Calculated properties

Q: What does GW (G0W0 from PBE) give for ordered Hf₀.₅Zr₀.₅O₂ (Pc) ((010) biaxial strain, ε = +1%)?
A: The calculated band gap is 5.4 eV.

Task: estimate the WC result for InSe (Pnnm).
Answer: calculated band gap 0.8 eV
Experimentally, InSe (phase not stated) has a band gap of 1.26 eV (direct).

Q: What does HSE06 give for Mo2STe3 (Imm2) (-0.5% biaxial strain in the (010) plane)?
A: The calculated band gap is 1.0 eV.

Q: What does GGA-PBEsol give for zinc-blende Si₀.₅Ge₀.₅ (F-43m)?
A: The calculated band gap is 0.5 eV.
In experiments on Si0.5Ge0.5 (alloy, amorphous), the optical gap is 1.43 eV (film, hydrogenated a-Si,Ge:H, about 50 at.% Ge, magnetron sputtered, Tauc plot).

Q: What does HSE06 give for rutile SnO2 (P42/mnm)?
A: The calculated band gap is 2.3 eV.
In experiments on it, the band gap is 3.54 eV.

Task: estimate the GW (G0W0 from PBE) result for ordered MgS₀.₅Te₀.₅ (P4/mmm) (P = 8 GPa).
Answer: calculated band gap 2.1 eV

Q: What does HSE06 give for ordered W₀.₅Mo₀.₅Se₀.₅Te₁.₅ (P3m1) ((0001) biaxial strain, ε = -0.8%)?
A: The calculated band gap is 1.1 eV.

Task: estimate the LDA result for W₂ReO₉ (Cmmm) (uniaxial strain ε = -0.75% along [100]).
Answer: calculated band gap 0.0 eV

Q: What does HSE06 give for rutile CoF₂ ((001) biaxial strain, ε = -3.6%)?
A: The calculated band gap is 4.9 eV.

Q: What does r²SCAN give for LaCu₃Pt₂ (P6/mmm) (uniaxial strain ε = -1.6% along [1-100])?
A: The calculated band gap is 0.0 eV.

Task: estimate the r²SCAN result for SrAl₂SnO₆ (I-42m).
Answer: calculated band gap 1.5 eV

Task: estimate the HSE06 result for diamond cubic Si (Fd-3m).
Answer: calculated band gap 1.2 eV
In experiments on Si (Fd-3m), the band gap is 1.1 eV (bulk).

Task: estimate the GGA-PBE result for an atomically thin sheet of GeCrTe₃ (in-plane εxx = εyy = +1%).
Answer: calculated band gap 0.5 eV

Task: estimate the GGA-PBEsol result for Mg₂TiGeO₆ (R3) (P = 10 GPa).
Answer: calculated band gap 3.4 eV

Q: What does PW91 give for beta-K₂Hg₃Ge₂S₈ ([001], [010] shear strain component = +3.38%)?
A: The calculated band gap is 1.5 eV.
As measured, unstrained K2Hg3Ge2S8 (C2) has an optical gap of 2.7 eV (at an unstated temperature).

Q: What does PBE0 give for Sr₃Zr₂TiO₉ (Cmmm)?
A: The calculated band gap is 4.9 eV.